How well do first-principles methods describe CaSO4 (P6422)?

Lattice constant c: calculated: HSE06 6.313 Å; r2SCAN 6.28 Å | measured: 6.3 Å (diffraction)
Lattice constant a: calculated: HSE06 7 Å; r2SCAN 6.987 Å | measured: 6.969 Å (diffraction); 6.97 Å (γ (soluble anhydrite), hexagonal, may retain under 0.05 H2O)
Density: calculated: PBE 2.47 g/cm³; r2SCAN 2.55 g/cm³ | measured: 2.6 g/cm³ (β-anhydrite III)
Formation energy: calculated: r2SCAN -2.378 eV/atom; PBE -2.18 eV/atom | measured: -339.58 kcal/mol, or -2.4543 eV/atom (formation enthalpy, β, soluble)
Volume: calculated: PBE 15.26 Å³/atom; r2SCAN 14.75 Å³/atom | measured: 14.72 Å³/atom (diffraction); 14.73 Å³/atom (diffraction)